Calculated properties

Measurements on KSbSe2 (P-1) find a volume of 30.48 Å³/atom (diffraction). According to hybrid DFT (HSE06), KSbSe$_{2}$ [P$\bar{1}$] (remark: it relaxed far from the starting structure) has an average volume per atom of 34 A^3/atom.
Measurements on ThSi2 (P6/mmm) find a formation enthalpy of -174.1 kJ/mol (hexagonal, 298 K). At the LAK level, ThSi2 [P6/mmm] shows a ΔE$_{f}$ of -0.6 eV atom⁻¹.
At the DFT-PBEsol level, GdFeO3 [Pnma] shows a NAC-corrected ω$_{max}$ at Γ of 558 cm^-1.
At the BLYP level, Sr2YbNbO6 [P21/c] shows a spin contribution to the Yb magnetic moment of 0.83 μB.
In the lab, Na2Ga2GeS6 (Fdd2) shows a = 12.405, b = 22.73, c = 7.274 Å (single crystal, 293 K, single-crystal X-ray diffraction, on the paper's own axes). According to HSE06+D3, Na$_{2}$Ga$_{2}$GeS$_{6}$ [Fdd2] has an a of 12.506 Å, a lattice parameter b of 22.194 Å and a c-axis lattice parameter of 7.099 Å.
According to r2SCAN+D4, benitoite (BaTiSi$_{3}$O$_{9}$) has an aggregate shear modulus of 61.9 GPa, an orientation-averaged Young's modulus of 159 GPa, a ν$_{iso}$ of 0.284, a C$_{11}$ of 199 GPa, a C$_{12}$ of 70.5 GPa and a C$_{13}$ of 85.7 GPa.
According to r2SCAN0, CaBi$_{2}$ [Cmcm] has a ΔE$_{f}$ of -0.6 eV atom⁻¹.
According to r2SCAN+rVV10, c-Hf$_{3}$N$_{4}$ has a C$_{33}$ of 433 GPa, a C$_{44}$ of 119 GPa and a C$_{66}$ of 119 GPa.